DFT-r2SCAN run on orthorhombic CuTaS3 (Pnma, #62), +0.5% biaxial strain in the (001) plane finished: calculated band gap = 0.65 eV; vs lab value: CuTaS3 (Pnma): optical gap 1.0 eV (roughly, at an unstated temperature, by diffuse reflectance, on a powder)
HSE06@PBE run on MoSSe (P-6m2), -2.4% uniaxial strain along [1-100], other dimensions held finished: calculated band gap = 1.20 eV; vs lab value: MoSSe (P3m1): band gap 1.96 eV (film, 1 layer, 13 K, scanning tunnelling spectroscopy)
PBE+D4 run on BiGaO3 (C2/m), +1.6% uniaxial strain along [001], other dimensions held finished: calculated band gap = 1.72 eV
DFT-PBE run on tetragonal BaPbSn2O6 (P4/mmm, #123), at 5 GPa finished: calculated band gap = 1.52 eV
DFT-HSE06 run on rhombohedral Li2ZrTeO6 (R3, #146) finished: calculated band gap = 4.76 eV; vs lab value: band gap 4.06 eV
DFT-PBEsol run on GeSi3O8 (P3m1) finished: calculated band gap = 4.55 eV
DFT-r2SCAN run on GeSb2SeTe3, 2D slab, +1.2% biaxial strain in its plane finished: calculated band gap = 0.33 eV
GW (G₀W₀@PBE) run on hexagonal ordered W0.5Mo0.5Se2 (P-6m2, #187), +1.2% biaxial strain in the (0001) plane finished: calculated band gap = 1.16 eV; vs lab value: W0.5Mo0.5Se2 (monolayer, P63/mmc): optical gap 1.63 eV (monolayer, 12 K, photoluminescence)
HSEsol run on monoclinic PbSiGe2 (Pm, #6), P1 order with 67% unlike pairs finished: calculated band gap = 0.00 eV
DFT-HSE06 run on Si-XII (remark: doubtful: the gap is so narrow that the bands may be crossed or inverted) finished: calculated band gap = 0.11 eV; vs lab value: Si (cubic, Fd-3m): band gap 1.11 eV
PBEsol0 run on tetragonal SrPbTi2O6 (P4/mmm, #123) finished: calculated band gap = 3.91 eV; vs lab value: Pb0.5Sr0.5TiO3 (alloy): optical gap 3.55 eV (film)
DFT-HSE06 run on trigonal Si3GeSn2 (P3m1, #156) finished: calculated band gap = 0.29 eV